Calculated properties

- Pt5In (space group P-62m): r2SCAN energy of formation -0.23 eV per atom
- Pb1 S1 Se1 Sr1 (space group P4/mmm, #123): PET-OMat-S (machine-learned potential) lowest optical phonon at the zone centre (negative if imaginary) -55.04 cm⁻¹
- V3Se2 (space group I4/mmm): r2SCAN+D3(BJ) elastic constant C33 78.87 GPa, elastic constant C44 16.59 GPa, Poisson's ratio (Hill average) 0.254
- Ba2 O4 Pt1 (space group Pbam, #55): PBEsol calculated band gap 0.64 eV
- Cu2 In1 O2 Sc1 Te2 (space group P4mm, #99), 15 GPa: HSE06 density of states within about 0.2 eV of the Fermi level 0.170 states/eV per atom
- Ag1 Pt1 Ru1 Ti1 (space group Pmmm, #47): PBEsol lowest optical phonon at the zone centre (negative if imaginary) 102.1 cm⁻¹
- ZrOTe (space group P4/nmm): r2SCAN density 6.289 g/cm³, mean distance to the nearest neighbour 2.484 Å, lattice constant a 3.658 Å, lattice constant c 9.268 Å, mean distance from the Te site to its 13 nearest neighbours 3.432 Å
- Pt1 Ta1 (space group R$\bar{3}$m, #166): LDA density of states within about 0.2 eV of the Fermi level 0.738 states/eV per atom, mean Fermi velocity 5.717 10⁵ m/s
- B1 Cs2 K1 P2 (space group I4/mmm, #139): PBEsol lowest optical phonon at the zone centre (negative if imaginary) -59.01 cm⁻¹
- F6 Ir1 K1 Rb2 (space group Fm$\bar{3}$m, #225): ωB97X calculated band gap 9.83 eV
- C1 In1 N1 Si1 (space group P3m1, #156): HSE06 calculated band gap 2.65 eV
- Bi1 Ca4 Cl1 Te2 (space group I4/mmm, #139): AK13 mean electronic relative permittivity 5.569, long-wavelength refractive index (mean over directions) 2.360
- Ag1 Au1 O4 Sr2 (space group C2/m, #12): MACE-MPA-0 (machine-learned potential) shear modulus (Hill average) 29.71 GPa, Young's modulus (Hill average) 78.68 GPa, Poisson's ratio (Hill average) 0.324, longitudinal speed of sound in a polycrystal 4.054 km/s, transverse speed of sound in a polycrystal 2.069 km/s, elastic Debye temperature 272.4 K
- MgS (space group P42/mnm): r2SCAN volume 23.5 Å³ per atom [observed: MgS (Fm-3m): volume 17.61 Å³/atom (diffraction)]
- Ba2CaSnTe4 (space group P2/m): HLE17 (remark: doubtful) mean electron mass 0.49 electron masses
- C1 La1 Si2 Ti2 (space group P4/mmm, #123), at the lattice parameters of LaV$_2$Si$_2$C: LDA density of states within about 0.2 eV of the Fermi level 0.401 states/eV per atom